When EuSbO4 in C2/c is calculated with DFT-r2SCAN, the magnetization M is 1.00 μ_B/atom. When FeCsO2 in I-4 is calculated with r²SCAN+U, the calculated density is 4.82 g/cm³ and the signed distance to the hull of all other phases (positive above) is 153 meV/atom. We ran PBEsol+U+V (U and V by linear response) on Ti3Li5O8 in F222 (element: Ti) and found that its fundamental gap from Hubbard-corrected PBEsol (PBEsol+U+V) is 1.95 eV. When InAg3K2Te4 in P4_2/nnm is calculated with HSEsol, the magnetization M is 0.00 μ_B/atom. We ran r²SCAN+D4 on TeClF5 in Cmcm and found that its magnetization M is 0.00 μ_B/atom. When HfTa2Ir2B2 in Cmmm is calculated with DFT-r2SCAN, the magnetization M is 0.00 μ_B/atom. We ran r²SCAN+rVV10 on Zn2NBr in I-42d and found that its calculated energy band gap is 2.12 eV. In the lab, Zn2NBr (Pna21) shows a band gap of 3.28 eV. We ran DFT-HSE06 on Cr2O3F in Amm2 and found that its formation energy is -2.25 eV per atom.